Calculated properties

Compound, Symmetry, Case, experimental value, Functional, Result
quadruple perovskite TmCu3Mn4O12, -, -, -, DFT (r2SCAN), crystallographic density Dx 6.82 g/cc; energy relative to competing phases 10 meV atom⁻¹; N(EF) 0.20 per eV per atom
In2Te2S, Imm2, "temperature: 600, bands: hse06, doping: 19", -, "Boltzmann transport at a constant relaxation time (r2SCAN's bands fitted to HSE06's, with spin-orbit coupling)", "thermopower at n = 10¹⁹ cm⁻³ and T = 600 K within the constant scattering time approximation -204 uV/K; electron conductivity effective mass at 600 K and a carrier concentration of 10¹⁹ cm⁻³ 0.21 mₑ; electron Fermi-surface complexity factor (carrier density 10¹⁹ cm⁻³, T = 600 K) 1.2; (S²σ)_max for electron doping (CRTA, τ = 10 fs, T = 600 K) 34.9 μW/(cm K²); maximum n-type power factor along the best axis at 600 K (τ = 10 fs) 62.9 μW/(cm K²); n-type PF_best/PF_worst at 600 K and the optimal doping for the best axis 3.4"
VPd, P4/mmm, -, -, DFT (PBEsol), G-modulus 108 GPa; Young's modulus E 279 GPa
ZrSiO3, R-3, -, -, "AMSET without the carriers' screening of phonons (r2SCAN's bands fitted to HSE06's, with spin-orbit coupling)", "POP share of the total hole scattering rate at 600 K (pure crystal) 99 %; p-type power factor anisotropy at 600 K (AMSET, best-axis peak over worst-axis value at the same doping) 3.9; maximum p-type power factor along the best axis at 600 K from AMSET 6.7 μW/(cm K²); σ (p = 10¹⁹ cm⁻³, 600 K, AMSET) 14 S/cm; hole drift mobility μ computed using AMSET at a carrier density of 10¹⁹ cm⁻³ and 600 K 9 cm²/(V s)"
Mg2SeS, R-3m, -, -, r2SCANh, heat of formation -1.59 eV/atom
CaIn2N2, R-3m, -, -, strained cells' stresses (r2SCAN), longitudinal elastic stiffness given to AMSET 196 GPa
chalcopyrite copper thiogallate, -, -, thermal conductivity 9.3 W/(m K) (295 K), Boltzmann equation in r2SCAN, "coherence fraction κC/(κP + κC) at room temperature from r2SCAN BTE calculations 1.52 %; highest-to-lowest directional ratio of lattice thermal conductivity κl at room temperature obtained by solving the BTE with r2SCAN force constants 1.14; lattice thermal conductivity along the least conductive direction at room temperature (BTE, r2SCAN) 10.58 W/mK; mean fractional phonon linewidth at room temperature from r²SCAN Boltzmann transport calculations 2.77 %; κl,avg at room temperature (r²SCAN) 11.1 W/mK"
Al2Te2O5(TeO3)2, P1, (1 0 0) face, -, DFT (r2SCAN), γ_surf 0.45 J m⁻²
CaSe2, I4/mcm, -, -, DFT (r2SCAN), net spin moment 0.00 μB per atom
Ge2SeS2, Cc, "gap: HSE06, wavelength: 589, thickness: 500", -, "an independent-particle absorption spectrum (r2SCAN+rVV10, shifted to HSE06's gap)", computed optical absorption edge minus bandgap 0.33 eV; n at 589 nm 2.82; birefringence Δn at 589 nm 0.622
GaSiO3, I4_1/a, -, -, r2SCANh, heat of formation -2.41 eV/atom
scheelite-type hafnium(IV) silicate, -, -, HfSiO4 (phase not stated): electronic permittivity 3.8, DFT (r2SCAN), electronic contribution to the dielectric constant from r2SCAN 4.02
Co3Pt8, C2/m, -, -, DFT (r2SCAN), net spin moment 0.82 μB per atom
Cu3SbTe4, I-42m, -, -, Boltzmann equation in r2SCAN, mean relative phonon linewidth at room temperature (r2SCAN) 1.5 %
Sb3Te2S8, C2/m, -, -, r2SCAN+rVV10, crystallographic density Dx 4.22 g/cc; energy relative to competing phases 124 meV atom⁻¹; energy of cohesion 2.98 eV/atom; N(EF) 0.16 per eV per atom
Ti2AlSi3, Amm2, -, -, DFT (PBEsol), heat of formation -0.63 eV/atom